First-principles data

| formula | symmetry | system | functional | remark | result | experiment |
|---|---|---|---|---|---|---|
| Hf4SnGeSi2O16 | P-4m2 | neutral O interstitial, 24-atom cell | PBEsol | - | maximum change in position of a host atom 0.771 Å | - |
| MoWS3Se | P3m1 | V_Mo× center (next to 3 S and 3 Se), supercell size: 36 atoms, reference: pure elements | LDA | doubtful: it includes the strain energy of another functional's geometry | formation energy E_f 5.95 eV | - |
| Cu2TlTe2 | I4/mmm | - | PBE | - | DOS near E_F (about ±0.4 eV) 0.349 states/eV per atom | - |
| (001)-oriented HfSe2 surface | P21/c | 16.2 Å thick film | r2SCAN | - | CBM depth below vacuum 4.41 eV | - |
| MgZn3O4 | P3m1 | - | r2SCAN | - | calculated max. energy gap near E_F 1.621 eV; calculated gap between the highest occupied and lowest unoccupied levels 1.621 eV | MgZn3O4 (alloy, P63mc): band gap 3.83 eV (film, optical absorption) |
| rutile MgF2 | P42/mnm | V_F× center, biaxially strained by -1.6% in the (001) plane, cell of 24 atoms | PBE | - | average outward movement of the atoms coordinating the defect site -0.002 Å; maximum change in position of a host atom 0.023 Å | - |
| B2 ZrRu | Pm-3m | Mn substituting for Zr, 1 in 16 | MACE-MPA-0 (machine-learned potential) | - | ΔE_sub 1.47 eV | - |
| ZrVN2 | P-3m1 | v_Zr× center, -4.5% biaxial strain in the (0001) plane of the ordered structure, 36-atom supercell | PBEsol | - | DOS near E_F (about ±0.4 eV) 0.528 states/eV per atom | - |
| 3R-WS2 | R3m | atomically thin sheet, 3L | HSE06@PBE | doubtful | CBM depth below vacuum 3.57 eV | - |
| WMo2S6 | Cm | atomically thin sheet, 2L | HSE06@PBE | doubtful | IP 5.49 eV | - |
| CuZnO2 | - | thin film exposing the (110) face, ~8 Å thick ({110} of the parent tetragonal lattice) | HSE03 | doubtful: this k-mesh is coarse for a metal | CBM depth below vacuum 4.73 eV | - |
| MgZnO2 | P3m1 | Ag_Mg center (site 3 of 3), Ag doping level: 16.7% | PBE | - | total spin moment per cell 0.998 Bohr magnetons; maximum site-projected spin moment 0.480 Bohr magnetons | - |
| (010)-oriented Hf3TiN2 surface | Amm2 | 11.2 Å thick film | revPBE | - | DOS near E_F (about ±0.2 eV) 0.760 states/eV per atom | - |
| Mg5Zn3O8 | P-1 | - | PBE+D3 | - | calculated max. energy gap near E_F 2.413 eV; calculated gap between the highest occupied and lowest unoccupied levels 2.413 eV | - |
| K2RuMoO6 | P4/mmm | - | PBE | doubtful | DOS near E_F (about ±0.4 eV) 0.325 states/eV per atom | - |
| wurtzite InSb | P63mc | (11-20) surface, 6.9 Å film | PBEsol | - | average distance from each atom to its closest neighbor 2.814 Å; separation of the film's two opposite outermost atomic planes 5.121 Å; minimum nearest-neighbour distance 2.797 Å | - |
| CaMgSi2O6 | R-3 | - | revTPSS | - | calculated band gap 5.61 eV | - |
| Fe2PtPd | Pmmm | - | PBE | - | DOS near E_F (about ±0.2 eV) 0.621 states/eV per atom; average band velocity magnitude at E_F 4.496 10⁵ m/s; spin polarization ratio near the Fermi energy -46.99 %; maximum site-projected spin moment 2.902 Bohr magnetons | - |
| HfSe | - | thin film exposing the (11-20) face, roughly 9 Å in thickness, outermost Se sites occupied by Te | LDA+SOC | - | DOS near E_F (about ±0.2 eV) 0.659 states/eV per atom | - |
| BiIn2SbTe6 | Cm | atomically thin sheet, 1 ML | PET-OMat-S+D3(BJ) (machine-learned potential) | - | E_f -0.13 eV atom⁻¹ | - |
| Ba2Mn2OSe2F2 | I4/mmm | - | AM05 | - | calculated band gap 0.00 eV | - |
| Mg2SnSiN4 | I-4 | - | PW91 | doubtful: it includes the strain energy of another functional's geometry | E_f -0.87 eV atom⁻¹ | - |
| Bi2Te3 | R-3m | atomically thin sheet, 1 ML | PBE+D3(BJ) | - | IP 5.37 eV | Bi2Te3 (R-3m): ionisation energy 5.3 eV (photoemission threshold) |
| BiSbTe3 | - | atomically thin sheet | HSE06 | - | IP 5.55 eV | - |